DFT results

Crystal	Method	Mean atomic volume [A^3/atom]	measured
NaCl-type stannous selenide	AM05	26.4	volume = 27.27 Å³/atom (diffraction)